{"compound": "CoNi3In12", "space_group": "Amm2", "method": "DFT-PBEsol", "volume [Å³ per atom]": 20}
{"compound": "Pt3SrSi2", "space_group": "P63/mmc", "system": "(10-10)-oriented surface, 7.2 Å thick", "method": "DFT-PBEsol", "density of states within about 0.2 eV of the Fermi level [states/eV per atom]": 0.449}
{"compound": "HfN", "space_group": "P63/mmc", "system": "(11-20)-oriented surface, 4.7 Å thick", "method": "DFT-r2SCAN", "surface energy [J/m²]": 2.6}
{"compound": "TiTa4Nb5", "space_group": "P4/mmm", "method": "PET-OMat-S (machine-learned potential)", "elastic constant C44 [GPa]": 8.84, "Poisson's ratio (Hill average)": 0.454, "longitudinal speed of sound in a polycrystal [km/s]": 4.036, "transverse speed of sound in a polycrystal [km/s]": 1.175, "elastic Debye temperature [K]": 151.8}
{"compound": "rock-salt ThN", "space_group": "Fm-3m", "system": "(001)-oriented surface, 15.4 Å thick", "method": "LDA (VWN)", "density of states within about 0.2 eV of the Fermi level [states/eV per atom]": 0.467}
{"compound": "Sn2Mg25Te27", "space_group": "Imm2", "system": "pair in the middle configuration", "method": "MACE-MPA-0+D3(BJ) (machine-learned potential)", "interaction energy of the pair (negative for attraction) [eV]": -0.070}
{"compound": "L12 Rh3Nb", "system": "(111)-oriented surface, 8.9 Å thick", "method": "DFT-r2SCAN", "mean distance to the nearest neighbour [Å]": 2.600, "distance between the film's outermost nuclei [Å]": 6.616, "shortest distance between two atoms [Å]": 2.582}
{"compound": "GaPdZr2", "space_group": "P4/mmm", "system": "(110)-oriented surface, 10.7 Å thick", "method": "DFT-HSE06", "work function [eV]": 3.8}
{"compound": "In2Ga3AlAs6", "space_group": "P2", "system": "neutral As vacancy (next to 2 Ga and 2 In), 24-atom cell", "method": "mBEEF", "remark": "doubtful", "net spin moment of the cell [μB]": 0.245, "largest spin moment on one atom [μB]": 0.026}
{"compound": "RuTa5", "space_group": "C2/m", "system": "(100)-oriented surface, 4.8 Å thick", "method": "DFT-r2SCAN", "work function [eV]": 3.6}
{"compound": "CaCu2O3", "space_group": "Pmmn", "system": "Bi substituting for Cu, 1 in 16", "method": "DFT-r2SCAN", "lattice constant a [Å]": 4.127, "lattice constant b [Å]": 10.23, "lattice constant c [Å]": 3.563, "mean distance from the doped site to its 4 nearest neighbours [Å]": 2.233, "change in volume per atom [%]": 2.663}
{"compound": "Cu6ScSi2", "space_group": "P4/mmm", "system": "Lu-on-Sc substitution (Lu_{Sc}), 1 in every 4 substituted", "method": "DFT-PBEsol", "density of states within about 0.4 eV of the Fermi level [states/eV per atom]": 0.341}
{"compound": "NiZrSi2", "space_group": "Cmcm", "method": "DFT-r2SCAN", "lattice constant a [Å]": 3.697, "lattice constant b [Å]": 16.46, "lattice constant c [Å]": 3.818, "density [g/cm³]": 5.890, "mean distance to the nearest neighbour [Å]": 2.358, "shortest distance between two atoms [Å]": 2.176}
{"compound": "Ti4C2GeSn", "space_group": "P-6m2", "system": "(11-20)-oriented surface, 7.8 Å thick", "method": "vdW-DF", "remark": "doubtful: it includes the strain energy of another functional's geometry", "surface energy [J/m²]": 2.0}
{"compound": "Fe2MgBa3O9", "space_group": "P-3m1", "system": "neutral O-site vacancy (V_{O}) (next to 2 Fe), supercell of 30 atoms", "method": "WC", "net spin moment of the cell [μB]": 0.000, "largest spin moment on one atom [μB]": 2.954}
{"compound": "Sr2SnO4", "space_group": "P42/ncm", "method": "HSE03", "calculated widest gap near the Fermi level [eV]": 4.314, "calculated gap between filled and empty levels [eV]": 4.314, "observed": "Sr2SnO4 (Cmce): optical gap 4.6 eV (roughly, at an unstated temperature, by optical absorption)"}
{"compound": "BiAgCuO4", "space_group": "P-1", "method": "SevenNet-0 (machine-learned potential)", "transverse speed of sound in a polycrystal [km/s]": 2.049, "elastic Debye temperature [K]": 293.8}
{"compound": "Al3Ga4P7", "space_group": "Imm2", "system": "In-on-Ga substitution (In_{Ga}) (site 2 of 2), 1 in every 8 substituted", "method": "DFT-r2SCAN", "calculated widest gap near the Fermi level [eV]": 1.870, "calculated gap between filled and empty levels [eV]": 1.870}
{"compound": "L21 InCu2Ce", "method": "DFT-PBEsol", "lattice constant a [Å]": 6.634, "observed": "a = 6.791 Å (diffraction)"}
{"compound": "Ti3Ca2O8", "space_group": "C2/m", "system": "(110)-oriented surface, 5.2 Å thick", "method": "DFT-HSE06", "surface energy [J/m²]": 0.9}
{"compound": "Cu2CdGeSe2Te2", "space_group": "Fmm2", "system": "Bi substituting for Te, 1 in 8", "method": "vdW-DF3-opt2", "remark": "doubtful: it includes the strain energy of another functional's geometry", "substitution energy [eV]": 1.0}
{"compound": "AgAuLaGe2", "space_group": "I-4m2", "system": "(100)-oriented surface, 4.4 Å thick", "method": "r²SCAN+SOC", "remark": "doubtful: it includes the strain energy of another functional's geometry", "surface energy [J/m²]": 1.1}
{"compound": "CsBC4N4", "space_group": "C2/c", "system": "neutral B-site vacancy (V_{B}), 40-atom simulation cell, with respect to the elemental phases", "method": "r²SCAN+rVV10", "formation energy [eV]": 4.2}
{"compound": "TiSi2C3", "space_group": "Cm", "system": "neutral Ti-site vacancy (V_{Ti}) (site 2 of 2), 48-atom simulation cell, with respect to the elemental phases", "method": "DFT-PBEsol", "formation energy [eV]": 5.9}